Benchmark for C6H2BrClI2 (P21)

Volume. Calculations give 18.68 Å³/atom with r2SCAN+rVV10. Experiment gives 19.05 Å³/atom (173 K, diffraction).